Calculated properties

crystal; symmetry; case; method; remark; volume [Å³/atom]; measured
PbP2O6; C2/m; -; HSE06; -; 15.1; PbP2O6 (P21/c): volume = 13.91 Å³/atom (diffraction)
zinc-blende cadmium telluride; -; -; Stillinger-Weber (force field); -; 34.4; volume = 34.01 Å³/atom (diffraction)
4H-germanium; -; +3.6% biaxial strain parallel to (11-20); r²SCAN; -; 24.2; unstrained Ge (Fd-3m): volume = 22.63 Å³/atom (diffraction)
Hg4S3Se; Pmn21; -; optB88-vdW; -; 26.8; -
ZnAu2; C2/m; -; vdW-DF3-opt1; -; 16.1; -
PdCuY2; Fm-3m; -; MS2; -; 20.9; -
WNb3S8; R-3m; -; r²SCAN+D3(BJ); -; 19.3; -
Sn3Ge3Se2Te4; Cm; -; AM05; -; 27.3; -
V6Mo3TiCr2; Immm; -; HSE03; -; 13.5; -
Ru3HgSiGe; I4/mmm; -; r²SCAN; -; 14.3; -
Sr2H2O2ClBr; P3m1; -; OFR2; -; 18.8; -
Ba2Ga4Te3Se5; Pm; -; r²SCAN+D4; -; 31.3; -
NiCoZr2; P21/m; -; LDA; -; 15.4; -
vanadium disulfide; R3m; -; HSE06+D3(BJ); -; 16.2; -
Ag2CO3; P21/m; +1.5% biaxial strain in the (010) plane; r²SCAN; -; 12.7; unstrained Ag2CO3 (P21/m): volume = 12.57 Å³/atom (diffraction)
PbHf3C; Cmcm; -; HSE06; -; 18.8; -
HfZrMoTe6; P3m1; -; BEEF-vdW; -; 29.9; -
InSr3O; Pm-3m; -; PBEsol; -; 27.2; -
Cd6Te5Se; P31m; -; r²SCAN; -; 34.1; -
gamma-triphosphorus pentanitride; -; -; PET-OMat-S (machine-learned potential); -; 9.7; volume = 9.25 Å³/atom (diffraction)
In4NP2Sb; P-4m2; -; HSE03; -; 24.7; -
Zn2SSe; Pmm2; -; r²SCAN; -; 21.1; -
CuAl2-type iron distannide; -; -; HSE06; not the ground state; 20.2; volume = 18.97 Å³/atom (diffraction)
SrBaTe2O8; R-3; -; AM05; -; 17.3; -